[OFR2] cubic titanium disulphide in No. 227, -0.75% biaxial strain in the (110) plane: atomic volume = 18.9 Å³/atom; vs experimental value: unstrained TiS2 (C2/m): volume 39.12 Å³/atom (diffraction)
[PET-OMat-S (machine-learned potential)] ZnN6 in No. 5: lowest optical phonon frequency at Γ (imaginary shown as negative) = 50.03 cm⁻¹
[r²SCAN+D3(BJ)-ATM] SrCa3Sn2O8 in No. 6: maximum phonon frequency at Γ (simulation cell) = 621.5 cm⁻¹, ΔH_mix relative to Ca2SnO4 (Pbam) and Sr2SnO4 (Pbam) = 7.019 meV per atom
[r²SCAN] CsPdO6Br in No. 149: lattice parameter a = 5.006 angstrom, c-axis length = 6.826 angstrom, density = 4.654 g cm⁻³, avg. NN distance r_NN = 1.962 angstrom
[PBEsol+SOC] FeCu2In4 in No. 139 (remark: not the ground state): density of states within about 0.2 eV of the Fermi energy = 0.625 states/eV per atom, largest local magnetic moment (spin contribution) = 1.720 μ_B, max. abs. orbital moment on a single atom = 0.143 μ_B
[HSE06] Zr3Pt3GeSi2 in Imm2: atomic volume = 19.0 Å³/atom
[PBEsol] AuIrO2 in No. 194 (remark: without LO-TO splitting): ω_max(Γ) = 643 cm⁻¹
[r²SCAN] delta-AuSn: density of states within about 0.2 eV of the Fermi energy = 0.311 states/eV per atom, Fermi-surface average of v_F = 11.88 10⁵ m/s
[HSE06] Ge2S3Te in P3m1, on the lattice of Hf2S3Te: density of states within about 0.2 eV of the Fermi energy = 0.240 states/eV per atom
[SG4] TlAlS2 in No. 140: atomic volume = 23.7 Å³/atom
[PBEsol] LaGa2Ge2 in No. 164: c-axis resistivity–mean free path product = 40.36 10⁻¹⁶ Ω m²
[r²SCAN] LuScIn2N4 in R-3m: lowest optical phonon frequency at Γ (imaginary shown as negative) = 89.54 cm⁻¹, mean κ_lat (T = 300 K) = 9.557 W m-1 K-1, lattice thermal conductivity perpendicular to the c axis at room temperature = 10.95 W m-1 K-1, c-axis κ_lat at room temperature = 6.764 W m-1 K-1, mean phonon thermal conductivity κ_ph at room temperature, excluding phonon-isotope scattering = 9.569 W m-1 K-1